First-principles data

A 2D sheet of monoclinic TiSnS3Se (Cm, no. 8) (1-layer-thick film) was studied in DFT (LDA), where its near-Fermi-level density of states (DOS, window half-width ≈ 0.2 eV) equals 0.229 states/eV per atom.
Within MACE-MPA-0 (machine-learned potential), geikielite (magnesium titanate) (R-3, no. 148) is found to have a volume per atom of 11 A^3/atom. When it is measured, the volume is 10.26 Å³/atom (diffraction).
Within PET-OMat-S (machine-learned potential), HfZrCN (I-4m2) is found to have a lowest zone-center optical phonon frequency (negative if imaginary) of 154.3 1/cm.
tetragonal YSc2Al (P4mm, no. 99) was studied in PET-OMat-S (machine-learned potential), where its isotropic shear modulus μ (Hill approximation) equals 29.76 GPa, its VRH Young's modulus equals 75.83 GPa, its elastic stiffness constant C11 equals 84.97 GPa, its elastic stiffness constant C12 equals 31.34 GPa, its elastic stiffness constant C13 equals 50.09 GPa and its elastic stiffness constant C33 equals 70.23 GPa.